Within r²SCAN, CuZnCr4Se8 (F-43m) is found to have a volume per atom of 20.4 Å³/atom.
Within r²SCAN, SrNi5As3 (Cmcm) is found to have a volume per atom of 14.9 Å³/atom.
Li3RhH4 (Cmcm) was studied in r²SCAN, where its volume per atom equals 9.2 Å³/atom.
Within r²SCAN, AgP2O6 (Cmcm) is found to have a volume per atom of 12.6 Å³/atom.
Ho3CuSiS7 (P63) was studied in r²SCAN, where its volume per atom equals 19.8 Å³/atom.
Within r2SCAN+U, YNiO3 (Pnma) is found to have a volume per atom of 10.6 Å³/atom.
Within r2SCAN+rVV10, ZrSn3F10 (Cmcm) is found to have a volume per atom of 14.2 Å³/atom.
La4N2S3 (Pnnm) was studied in r²SCAN, where its volume per atom equals 23.9 Å³/atom.
Within r²SCAN, SrVO2(PO4) (P21/c) is found to have a volume per atom of 12.7 Å³/atom. Experiment gives it a volume of 12.65 Å³/atom (diffraction).
K3YSi2O7 (P63/mmc) was studied in r²SCAN, where its volume per atom equals 15.7 Å³/atom.
ordered Mg0.5Zn0.5Se0.5S0.5 (R3m) was studied in r²SCAN, where its volume per atom equals 22.8 Å³/atom.
Ga4SnO7 (Pmn21) was studied in r²SCAN, where its volume per atom equals 14.6 Å³/atom.